DFT results

Li4CaN2 (I41/amd), +2.4% biaxial strain in the (001) plane by PBE+D3(BJ) -> calculated direct gap E$_{g}$,dir 1.491 eV
wurtzite AlSb (No. 186), +1% (0001) biaxial strain, out-of-plane dimension fixed by PBE -> energy relative to the unstrained structure 2.210 meV per atom, mean in-plane stress (negative in compression) 1.183 GPa
Sb$_{2}$TiGaO$_{6}$ (No. 87), at 12 GPa by LDA -> density of states N(E) averaged over approximately E$_{F}$ ± 0.2 eV 0.279 states/eV per atom
Cd5SSe4 (R3m), +1% biaxial strain in the (001) plane by PBE -> calculated electronic band gap 0.63 eV
Zn$_{4}$Te$_{3}$Se (No. 215) by optB88-vdW -> calculated direct gap E$_{g}$,dir 1.044 eV
Ga4AlAs5 (Cm), +2% uniaxial strain along [010], other dimensions held by PBE -> average distance from each atom to its closest neighbor 2.501 Å, shortest Al nearest-neighbour distance 2.491 Å, longest Al bond length in the first coordination shell 2.509 Å
SnPbSeTe (No. 123), uniaxial strain ∥ [100]: +3% by LDA -> calculated electronic band gap 0.00 eV
NiFe$_{2}$Mn (No. 123) by LDA (remark: doubtful) -> lattice parameter along the a axis 2.408 Å, lattice constant c 6.895 Å, density ρ 9.361 g/cm³, average distance from each atom to its closest neighbor 2.398 Å, shortest Mn nearest-neighbour distance 2.395 Å, longest Mn bond length in the first coordination shell 2.408 Å
Mo$_{3}$WO$_{12}$, freestanding sheet, uniaxial strain of +2% in the sheet plane, transverse to the shortest primitive vector, no Poisson relaxation by HSEsol -> calculated electronic band gap 1.04 eV
Hf2ZrSiO8 (P2), on the lattice of Hf2ZrTiO8 by PBE+U -> average electron effective mass 1.06 m_e
Mo$_{3}$O$_{5}$Se$_{4}$ (No. 38) by rev-vdW-DF2 -> atomic volume 21.1 A^3/atom
Al$_{2}$ScInO$_{6}$ (No. 8) by LDA -> atomic volume 10.4 A^3/atom
PdPBr (No. 19), -1.5% equibiaxial strain in (100) by PBE -> lattice parameter along the a axis 5.828 Å, unit cell dimension b 6.628 Å, lattice constant c 6.648 Å, density ρ 5.621 g/cm³, average distance from each atom to its closest neighbor 2.329 Å, shortest Pd nearest-neighbour distance 2.319 Å
cubic GeTe (Fm-3m) by HSE06 -> calculated direct gap E$_{g}$,dir 0.507 eV
SnSiO$_{4}$ (No. 65), at 2 GPa by PBEsol -> atomic volume 9.9 A^3/atom
AlGaZnO$_{4}$ (No. 160), strained +3.38% in shear between [11$\bar{2}$0] and [1$\bar{1}$00] by PET-OMat-S (machine-learned potential) -> energy relative to the unstrained structure 1.864 meV per atom, τ 1.624 GPa
GeTiO$_{3}$ (No. 221) by MACE-MPA-0 (machine-learned potential) -> longitudinal acoustic velocity (polycrystalline average) 7.061 km/s, polycrystalline transverse sound velocity 3.551 km/s, elastic Debye temperature θ$_{D}$ 521.1 K
AgKH$_{2}$S$_{2}$ (No. 115), at 8 GPa by HSE06@PBE -> calculated electronic band gap 1.40 eV
SnPI (No. 8) by HSE06@PBE -> calculated direct gap E$_{g}$,dir 1.076 eV
Mn$_{2}$SeTe (No. 187), [0001] axis strained by -3.6%, remaining dimensions unchanged by AM05 (remark: doubtful) -> density of states N(E) averaged over approximately E$_{F}$ ± 0.2 eV 0.357 states/eV per atom
HfZr3O8 (Pmmm) by PBE -> harmonic average of the effective mass of holes over crystal directions 2.056 m_e
Ge$_{8}$SSe$_{7}$ (No. 8), +2.4% equibiaxial strain in (001) by rev-vdW-DF2 (remark: doubtful) -> harmonic average of the effective mass of holes over crystal directions 0.488 m_e
3R-TaS$_{2}$ by PBE+D3(BJ) -> density ρ 7.246 g/cm³, average distance from each atom to its closest neighbor 2.468 Å, lattice parameter along the a axis 3.301 Å, lattice constant c 17.86 Å, average of the 6 shortest interatomic distances from the Ta site 2.469 Å [observed: a = 3.32, c = 17.94 Å (3-layer polytype, powder X-ray diffraction); TaS2 (trigonal): density = 7.16 g/cm³ (powder, x-ray diffraction)]
Al$_{3}$Ga$_{3}$PAs$_{5}$ (No. 156) by HSE06 -> calculated direct gap E$_{g}$,dir 2.113 eV
AlGa$_{3}$In$_{2}$As$_{6}$ (No. 1), -2.4% equibiaxial strain in (001) by PET-OMAD-S (machine-learned potential) -> atomic volume 23.6 A^3/atom
AlGa$_{2}$As$_{3}$ (No. 44), uniaxial strain ∥ [010]: +3% by PBE+D4 -> energy relative to the unstrained structure 6.600 meV per atom, uniaxial stress (tension positive) 3.052 GPa
Ta$_{2}$LaCs$_{2}$O$_{8}$ (No. 123), uniaxial strain ∥ [100]: -1.6% by MACE-MPA-0 (machine-learned potential) -> energy relative to the unstrained structure 2.240 meV per atom, uniaxial stress (tension positive) -2.504 GPa
Nb$_{2}$O$_{5}$ (No. 139), at 1.5 GPa by HSE06@PBE -> calculated direct gap E$_{g}$,dir 2.919 eV [observed: Nb2O5 (orthorhombic T-phase, Pbam) at ambient pressure: band gap = 3.42 eV (powder, UV-vis spectroscopy)]
SnTi$_{2}$NbO$_{8}$ (No. 44) by PBE -> atomic volume 11.6 A^3/atom
W4Ag (Fmmm), +1.2% biaxial strain in the (001) plane by EAM (force field) -> energy relative to the unstrained structure 6.737 meV per atom, mean in-plane stress (negative in compression) 5.383 GPa
MnNbB$_{4}$ (No. 47) by PBEsol -> atomic volume 8.4 A^3/atom
SnTi$_{2}$Ca$_{3}$O$_{9}$ (No. 8) by MACE-MPA-0 (machine-learned potential) (remark: without LO-TO splitting) -> highest phonon wavenumber at q = 0 (without LO–TO splitting) 789 cm^-1